{"compound": "Hf2MnCo", "space_group": "I4/mmm, tetragonal", "method": "RPBE", "theoretical band gap [eV]": 0.00}
{"compound": "ZrSiO4", "space_group": "Cmmm", "method": "GLLB-SC", "theoretical band gap [eV]": 3.95, "measured": "ZrSiO4 (I41/amd): band gap = 7.1 eV (estimate from synchrotron-excited luminescence spectra)"}
{"compound": "Pt5InP", "space_group": "P4/mmm, tetragonal", "system": "+1.5% biaxial strain in the (001) plane", "method": "vdW-DF-cx", "theoretical band gap [eV]": 0.00}
{"compound": "LuCo2GeSi", "space_group": "I4mm, tetragonal", "system": "on the lattice of LaCo2GeSi", "method": "PBE", "theoretical band gap [eV]": 0.00}
{"compound": "LiAg2Cl6", "space_group": "P321, trigonal", "method": "PBE+D3(BJ)", "theoretical band gap [eV]": 0.00}
{"compound": "W2Sn2Se3Te5", "space_group": "P3m1, trigonal", "method": "LDA", "theoretical band gap [eV]": 0.00}
{"compound": "BaSrTiSnO6", "space_group": "F-43m, cubic", "system": "-4.5% biaxial strain in the (001) plane", "method": "r2SCAN", "theoretical band gap [eV]": 3.91}
{"compound": "BaCaZr2O6", "space_group": "P4/mmm", "method": "PBE", "theoretical band gap [eV]": 3.24}
{"compound": "ZrSn3S8", "space_group": "R-3m, rhombohedral", "system": "-1.5% biaxial strain in the (0001) plane", "method": "PBEsol", "theoretical band gap [eV]": 0.45}
{"compound": "Rb5Cl4I", "space_group": "P4/mmm, tetragonal", "system": "at 0.5 GPa", "method": "r²SCANh", "theoretical band gap [eV]": 5.14}
{"compound": "NaAlSi", "space_group": "P4/nmm, tetragonal", "system": "on the lattice of NaAlGe", "method": "PW91", "theoretical band gap [eV]": 0.00, "measured": "unstrained NaAlSi (P4/nmm): band gap = 0 eV (a metal, no gap)"}
{"compound": "Mg2CdZnO4", "space_group": "P3m1, trigonal", "system": "P3m1 order with 10% unlike pairs", "method": "LDA", "theoretical band gap [eV]": 0.64}
{"compound": "Pb2ZrRuO6", "space_group": "I4mm, tetragonal", "method": "PBEsol", "theoretical band gap [eV]": 0.00}
{"compound": "Ba2YPaO6", "space_group": "Fm-3m", "system": "at 5 GPa", "method": "HSE06", "theoretical band gap [eV]": 5.54}
{"compound": "ScSn2NbO6", "space_group": "Amm2, orthorhombic", "method": "RPBE", "theoretical band gap [eV]": 2.41}
{"compound": "hexagonal close-packed Os", "system": "+3% biaxial strain in the (11-20) plane", "method": "r2SCAN", "theoretical band gap [eV]": 0.00, "measured": "unstrained Os (P63/mmc): band gap = 0 eV (a metal, no gap)"}